According to PBE, alpha-cristobalite-like CO2 in P41212 (+1% uniaxial strain along [001]) has a volume of 7.9 Å³ per atom. Measurements on unstrained CO2 (Pa-3) find a volume of 14.82 Å³/atom (150 K, diffraction). According to PET-MAD-S 1.6 (machine-learned potential), As1 Be1 Na1 in P6$_{3}$/mmc has a volume of 18.7 Å³ per atom. As measured, it has a volume of 18.85 Å³/atom (diffraction). At the MACE-MPA-0 (machine-learned potential) level, Mg1 S4 Zn3 in P3m1 shows a lowest optical phonon at the zone centre (negative if imaginary) of 52.70 cm⁻¹. According to WC, Ge1 N4 Si1 Sn1 in Cm (+0.5% biaxial strain in the (001) plane) has a computed smallest direct gap of 1.060 eV. At the HSEsol level, Ga3AlAs4 in P3m1 shows a computed smallest direct gap of 1.122 eV. Experimentally, Ga0.75Al0.25As (alloy, F-43m) has a band gap of 1.81 eV (film, 300 K, direct, reflectivity). According to LDA, In1 Lu1 O8 Ta2 in P2 (+1.5% biaxial strain in the (001) plane) has a mean electron mass of 2.05 electron masses. According to PBE, HfTi2VO8 in Cmmm (-1.6% biaxial strain in the (010) plane) (remark: doubtful: the average over energy may be far from the value at the Fermi level itself, and can even change the other way) has a density of states within about 0.4 eV of the Fermi level of 0.260 states/eV per atom and a spin polarisation near the Fermi level of 93.32 %. At the RPBE level, spinel LiTi$_{2}$O$_{4}$ in Fd$\bar{3}$m (-1.5% biaxial strain in the (001) plane) shows a density of states within about 0.4 eV of the Fermi level of 0.363 states/eV per atom, an energy relative to the unstrained cell of 2.865 meV/atom and a mean in-plane stress, positive in tension of -2.976 GPa. According to r2SCAN+D3(BJ), As1 Bi2 Cl1 Lu2 in P3m1 has a volume of 28.1 Å³ per atom. At the PBEsol+U level, Ba1 Mn1 O6 Sr1 W1 in F$\bar{4}$3m (at 12 GPa) shows a largest spin moment on one atom of 4.157 μB. At the PBEsol level, Cd3 Mg5 S8 in P222 (+0.5% uniaxial strain along [100]) shows a longest distance from S to its first shell of neighbours of 2.525 Å and a mean transverse strain of -0.208 %. At the PBE level, ZrTa2N3 in C2/m (at 10 GPa) shows a longest distance from Zr to its first shell of neighbours of 2.257 Å and a change in volume of -3.088 %. At the LDA level, wurtzite AlN in P6$_{3}$mc (on the lattice of GaN) (remark: without LO-TO splitting) shows a top optical phonon of 669 cm⁻¹. In experiments on AlN (F-43m), the highest zone-centre phonon is 646 cm⁻¹ (film, infrared spectroscopic ellipsometry). According to PBE, Al1 O4 Sc1 Zn1 in R3m has a volume of 11.1 Å³ per atom. According to PBEsol, CsBrF in I4/mmm (+1.5% biaxial strain in the (001) plane, other dimensions held) has an energy relative to the unstrained cell of 1.068 meV/atom and a mean in-plane stress, positive in tension of 0.535 GPa. At the LDA level, Te2 Zr1 in P$\bar{3}$m1 (remark: without LO-TO splitting) shows a top optical phonon of 223 cm⁻¹. According to HSE06@PBE, Ag2 Nb1 O6 Ta1 in R$\bar{3}$ has a computed smallest direct gap of 3.577 eV. According to PET-OMAD-S (machine-learned potential), a two-dimensional crystal of Br1 Ge2 N1 has a mean in-plane Young's modulus of the sheet of 76.40 N/m. According to GFN1-xTB (tight binding), a two-dimensional crystal of Pt1 S1 Se3 Zr1 (-1.5% biaxial strain in its plane) has an energy relative to the unstrained cell of 3.024 meV/atom and a mean in-plane stress, positive in tension of -0.870 N/m. At the LDA level, Mo2 Se3 Te1 in P3m1 shows a mean electron mass of 0.62 electron masses. At the PBE level, N3 Nb1 Ti1 V1 in Imm2 shows a density of states within about 0.2 eV of the Fermi level of 0.553 states/eV per atom, a spin polarisation near the Fermi level of 14.26 % and a largest spin moment on one atom of 0.755 μB. According to HSE06, a two-dimensional crystal of S4 Se2 Ti1 Zr2 has a computed smallest direct gap of 1.264 eV. At the r2SCAN level, Br1 P1 Pd2 Sb2 in P2$_{1}$ shows a volume of 21.4 Å³ per atom. According to AM05, spinel Zn$_{2}$SiO$_{4}$ (remark: doubtful: it includes the strain energy of another functional's geometry) has an energy of formation of -1.89 eV per atom. Measurements on Zn2SiO4 (willemite, R-3) find a formation enthalpy of -379.8 kcal/mol (298 K).